At the SevenNet-0+D3(BJ) (machine-learned potential) level, Zr2CaSrO6 (Imm2) shows a volume per atom of 13.7 Å³/atom.

At the DFT-PBEsol level, tantalum(V) oxide (Cmmm) (+1.5% axial strain in the [100] direction) shows a volume per atom of 13.9 Å³/atom. Experiment gives unstrained Ta2O5 (Pmmm) a volume of 12.73 Å³/atom (diffraction).

At the CHGNet 0.3.0 (machine-learned potential) level, rock-salt tin monotelluride shows a volume per atom of 33.0 Å³/atom. When it is measured, the volume is 31.11 Å³/atom (diffraction).

At the DFT-PBE level, RuAl2 (Fm-3m) shows a volume per atom of 16.8 Å³/atom.

At the DFT-PBEsol level, Pb2W (P6_222) shows a volume per atom of 21.7 Å³/atom.

According to AM05, zinc-blende mercuric telluride has a volume per atom of 36.0 Å³/atom. Experiment gives it a volume of 34.01 Å³/atom (diffraction).

At the SevenNet-0 (machine-learned potential) level, Pb2TiRuO6 (I4/m) (+1.6% uniaxial strain along [001]) shows a volume per atom of 12.6 Å³/atom.

According to SevenNet-l3i5 (machine-learned potential), Ba2TeSeO6 (Pm) has a volume per atom of 19.0 Å³/atom.